HISS+SOC run on Zr₅HfC₆ (space group P6/mmm) finished: volume per atom = 13 A^3/atom
M06-SX run on B8 magnesium telluride, +4.5% biaxial strain in the (0001) plane finished: volume per atom = 28 A^3/atom [measured: unstrained MgTe (P63mc): volume 32.42 Å³/atom (diffraction)]